MnCd3O4 in P4/mmm was studied in WC, where its calculated electronic band gap equals 0.0 eV.

ScGa<sub>2</sub>AlO<sub>6</sub> in Cm was studied in MACE-MPA-0+D3(BJ) (machine-learned potential), where its lowest optical-branch frequency at the BZ center (negative for an imaginary mode) equals 53.70 1/cm.

Within PET-MAD-S 1.6 (machine-learned potential), ordered Cd<sub>0.5</sub>Zn<sub>0.5</sub>Se in P3m1 (pressure: 6 GPa) is found to have an average volume per atom of 23 Å3/atom.

Within MACE-MPA-0 (machine-learned potential), TiCrAlC in P3m1 (P3m1-ordered, unlike-pair fraction 33%) is found to have a formation energy from the elements of -0.5 eV/atom.

ordered Cd<sub>0.5</sub>Zn<sub>0.5</sub>O in P3m1 (+1.5% biaxial strain parallel to (0001)) was studied in DFT (PBE) (remark: without LO-TO splitting), where its ω<sub>max</sub>(Γ) equals 495 1/cm.

In the lab, TiC (Fm-3m) shows a volume of 10.13 Å³/atom (diffraction). Within GFN1-xTB (tight binding), TiC in P3m1 is found to have an average volume per atom of 11 Å3/atom.

NiPtS2 in P-3m1 (on the lattice of PdPtS2) was studied in DFT (PBEsol), where its ⟨d<sub>NN</sub>⟩ equals 2.511 Å and its ⟨d<sub>NN</sub>⟩ (Ni site, 8-fold coordination) equals 2.581 Å.

HfMo<sub>2</sub>N<sub>3</sub> in P-3m1 was studied in RPBE (remark: doubtful: it includes the strain energy of another functional's geometry), where its relative energy vs. P-6m2 ordering equals -13.61 meV per atom.